First-principles data

- WCl3Br (space group #12), Te_Br, 1-in-6 replacement: rVV10 calculated energy of the lowest unoccupied state relative to the highest occupied state 0.000 eV
- cinnabar-type HgTe, Ge_Te, with 8.33% germanium: hybrid DFT (HSE06) calculated energy of the lowest unoccupied state relative to the highest occupied state 0.884 eV
- ordered InP0.4As0.2Sb0.4 (space group #22), Ge_In (next to 4 Sb), 1-in-15 replacement: DFT (r2SCAN) calculated energy of the lowest unoccupied state relative to the highest occupied state 0.000 eV
- In7GaTe2Se6 (space group Pm), Br substituting for Se (site 6 of 6), 1 in 12: rVV10 calculated energy of the lowest unoccupied state relative to the highest occupied state 0.000 eV
- In5As2Sb3 (space group Cm), Sn substituting for Sb (site 2 of 3), 1 in 9: PBEsol+D3(BJ) calculated energy of the lowest unoccupied state relative to the highest occupied state 0.000 eV
- Ga7P4As2Sb (space group #160), In_Ga (site 3 of 7), 1-in-21 replacement: DFT (PBEsol) (remark: doubtful: it relaxed to a cell whose proportions differ from the given one's by over 8%) calculated energy of the lowest unoccupied state relative to the highest occupied state 0.000 eV
- Si6C5Ge (space group C222), neutral Si-on-Ge antisite, 48-atom cell: DFT (PBEsol) (remark: doubtful: the cell isn't fully relaxed) calculated energy of the lowest unoccupied state relative to the highest occupied state 0.085 eV
- In2Al5As6Sb (space group #160), Si_As (site 3 of 6), with 16.7% silicon: hybrid DFT (HSE06) (remark: doubtful: the moment doesn't fit the electron count, so bands are partly filled on this k-mesh) calculated energy of the lowest unoccupied state relative to the highest occupied state 0.000 eV, cell spin magnetic moment 0.556 μ_B, largest local magnetic moment (spin contribution) 0.139 μ_B
- Sr2CoReO6 (space group #14), V_O^× (site 2 of 3), simulation box of 40 atoms: WC (remark: not the ground state; doubtful: the moment doesn't fit the electron count, so bands are partly filled on this k-mesh) calculated energy of the lowest unoccupied state relative to the highest occupied state 0.000 eV
- CaZnPH (space group R-3m), neutral Zn interstitial, 32-atom cell: DFT (PBEsol) calculated energy of the lowest unoccupied state relative to the highest occupied state 0.164 eV
- CsIn3 (space group I-4m2), Ge substituting for In (5-fold site), 11.1% Ge: TM calculated energy of the lowest unoccupied state relative to the highest occupied state 0.000 eV
- MgCoCuO4 (space group Imma): EV93 (remark: doubtful: the moment doesn't fit the electron count, so bands are partly filled on this k-mesh) calculated energy of the lowest unoccupied state relative to the highest occupied state 0.000 eV
- chalcopyrite ZnSnP2, Te_Zn, with 25% tellurium: DFT (PBEsol) calculated energy of the lowest unoccupied state relative to the highest occupied state 0.059 eV
- ordered In0.625Ga0.25Al0.125N (space group #156): PBEsol+D3(BJ) calculated energy of the lowest unoccupied state relative to the highest occupied state 0.165 eV
- chalcopyrite ZnSnAs2 (space group I-42d), Pb substituting for Zn, 1 in 8: hybrid DFT (HSE06) calculated energy of the lowest unoccupied state relative to the highest occupied state 0.000 eV
- TiPdSi (space group #62), Mn_Ti, with 12.5% manganese: DFT (r2SCAN) (remark: doubtful: the moment doesn't fit the electron count, so bands are partly filled on this k-mesh) calculated energy of the lowest unoccupied state relative to the highest occupied state 0.000 eV
- ferroelectric LiNbO3, F_i^×, simulation box of 40 atoms: GW (G0W0@HSE06) calculated energy of the lowest unoccupied state relative to the highest occupied state 3.390 eV
- wolframite-type InVO4 (space group P2/c), Ga substituting for V, 1 in 4: GW (G0W0@r2SCAN) calculated energy of the lowest unoccupied state relative to the highest occupied state 0.958 eV
- Ga6Al2NP7 (space group #6), Al_P^× (site 3 of 7), simulation box of 32 atoms: hybrid DFT (HSE06) calculated energy of the lowest unoccupied state relative to the highest occupied state 0.116 eV
- In4PAs3 (space group Pmn21): BEEF-vdW calculated energy of the lowest unoccupied state relative to the highest occupied state 0.000 eV
- NaUO3 (space group #62): hybrid DFT (HSE06) calculated energy of the lowest unoccupied state relative to the highest occupied state 3.424 eV, largest local magnetic moment (spin contribution) 0.871 μ_B [experimental value: ordered moment = 0.2 μB (for U, roughly, at a low temperature, by neutron diffraction, on a powder)]
- Sn2BiSbSe5 (space group #8), Sn_Bi^×, simulation box of 36 atoms: DFT (r2SCAN) calculated energy of the lowest unoccupied state relative to the highest occupied state 0.000 eV
- SbTe (space group #164), Li_Sb (site 2 of 3), with 16.7% lithium: HSE06+D3(BJ) calculated energy of the lowest unoccupied state relative to the highest occupied state 0.000 eV
- wolframite-type NiMoO4: DFT (PBEsol) (remark: not the ground state) calculated energy of the lowest unoccupied state relative to the highest occupied state 0.097 eV, calculated largest energy gap near the Fermi level 0.405 eV [experimental value: band gap = 1.7 eV (polycrystal, 295 K, optical reflectance edge)]